According to DFT-HSE06, monoclinic Al1 O4 P1 (P21, No. 4) (ε_biax = +2.4% in the (001) plane, all other strains zero) (remark: without LO-TO splitting) has a highest phonon wavenumber at q = 0 (without LO–TO splitting) of 1282 cm-1. At the DFT-r2SCAN level, Fr2Li3IBr4 (Cm) shows a ⟨ε∞⟩ of 2.883 and a n_avg (long-wavelength limit, mean over directions) of 1.698. According to DFT-r2SCAN, monoclinic C3 Pb1 Si3 Sn1 (Pm, No. 6) (ε_biax = +2% in the (001) plane, all other strains zero) has a lowest optical-branch frequency at the BZ center (negative for an imaginary mode) of 71.00 cm-1. According to HSE06+D3, CO2 (P42/mnm) (at 4 GPa) has a calculated band-gap energy of 8.51 eV. According to DFT-HSE06, monoclinic In2 Na2 Se3 Te1 (C2, No. 5) has a ΔEf of -0.89 eV per atom. According to HSE06+D3, 2H-WS2 (P63/mmc, No. 194) ([11-20]–[0001] shear strain: +3.38%) has a calculated band-gap energy of 1.66 eV. As measured, WS2 (layered van der Waals crystal, P63/mmc) has a band gap of 1.4 eV (300 K, ionic liquid-gated ambipolar transistor transfer curves). According to r²SCAN+rVV10, orthorhombic V-Cr-Mo compound V2Cr2Mo (Amm2, No. 38) has a N(E) within ~0.4 eV of EF of 0.717 states/eV per atom and a mixing enthalpy with respect to I4/mmm V2Cr3 and I4/mmm V2Mo3 of 37.11 meV atom⁻¹. At the MACE-MPA-0 (machine-learned potential) level, orthorhombic magnesium gold boride (MgAu3B) (Amm2, No. 38) shows a cell volume per atom of 17.0 Å³ per atom. At the DFT-r2SCAN level, Ca4S3Se (P4/mmm) (at 0.5 GPa) (remark: without LO-TO splitting) shows a highest phonon wavenumber at q = 0 (without LO–TO splitting) of 288 cm-1. According to rev-vdW-DF2, tetragonal hafnium titanium oxide (Hf2Ti2O) (P4/mmm, No. 123) has a N(E) within ~0.2 eV of EF of 0.833 states/eV per atom. At the DFT-r2SCAN level, triclinic Al1 In2 P1 Sb2 (P1, No. 1) shows a cell volume per atom of 29.7 Å³ per atom. At the SevenNet-0 (machine-learned potential) level, orthorhombic As2 Ga3 In1 P2 (Amm2, No. 38) shows a ΔEf of -0.33 eV per atom. At the r²SCAN+SOC level, tetragonal barium gold gallium germanide (BaAuGaGe2) (I-4m2, No. 119) shows a cell volume per atom of 22.7 Å³ per atom. According to rVV10, monoclinic I1 Te1 Tl3 (C2/m, No. 12) has an incompressibility of 21 GPa. According to DFT-r2SCAN, orthorhombic strontium lead oxide (Sr3PbO4) (Amm2, No. 38) (remark: doubtful: it includes the strain energy of another functional's geometry) has a ΔEf of -2.58 eV per atom. According to DFT (LDA), monoclinic As1 Rb1 S2 (Cc, No. 9) (+1% (010) biaxial strain) has a cell volume per atom of 29.4 Å³ per atom.